Computed values

Pr in No. 194 by PET-OMat-S (machine-learned potential) → cell volume per atom 36.8 Å^3/atom [experimental value: Pr (Fm-3m): volume 34.37 Å³/atom (diffraction)]
TiO$_{2}$ in No. 152 by rigid-ion Morse (force field) → cell volume per atom 19.2 Å^3/atom [experimental value: TiO2 (P42/mnm): volume 10.41 Å³/atom (diffraction)]
Ga$_{2}$TeSe in No. 160 by PET-OMat-S+D3(BJ) (machine-learned potential) → cell volume per atom 27.0 Å^3/atom
CaZnC2O6 in R-3 by r2SCAN → cell volume per atom 10.7 Å^3/atom